Co3B (Pnma): theory against experiment

### Density
| source | value | notes |
|---|---|---|
| PBE | 8.31 g/cm³ | calculated |
| PBEsol | 8.638 g/cm³ | calculated |
| r²SCAN | 8.43 g/cm³ | calculated |
| lab | 8.13 g/cm³ | orthorhombic, theoretical density |
| lab | 8.131 g/cm³ | X-ray |

### Volume
| source | value | notes |
|---|---|---|
| r²SCAN | 9.24 Å³/atom | calculated |
| PET-OMat-S (machine-learned potential) | 9.355 Å³/atom | calculated |
| PBEsol | 9.015 Å³/atom | calculated |
| PBE | 9.37 Å³/atom | calculated |
| MACE-MPA-0 (machine-learned potential) | 9.318 Å³/atom | calculated |
| SevenNet-l3i5 (machine-learned potential) | 9.396 Å³/atom | calculated |
| lab | 9.54 Å³/atom | diffraction |

### Net moment
| source | value | notes |
|---|---|---|
| r²SCAN+rVV10 | 1.032 μB/atom | calculated |
| optB86b-vdW | 0.82 μB/atom | calculated |
| LDA | 0.774 μB/atom | calculated |
| HSE06 | 1.241 μB/atom | calculated |
| SCAN+rVV10 | 1.038 μB/atom | calculated |
| PBEsol | 0.846 μB/atom | calculated |
| PBE | 0.887 μB/atom | calculated |
| r²SCAN | 1.062 μB/atom | calculated |
| lab | 0.84 μB | saturation moment per atom, printed per 3d atom |

### Band gap
| source | value | notes |
|---|---|---|
| optB86b-vdW | 0.00 eV | calculated |
| r²SCAN | 0.00 eV | calculated |
| r²SCAN+rVV10 | 0.00 eV | calculated |
| PBEsol+DMFT | 0.00 eV | calculated |
| PBE | 0.00 eV | calculated |
| LDA | 0.00 eV | calculated |
| PBEsol | 0.00 eV | calculated |
| SCAN+rVV10 | 0.00 eV | calculated |
| HSE06 | 0.00 eV | calculated |
| lab | 0 eV | a metal, no gap |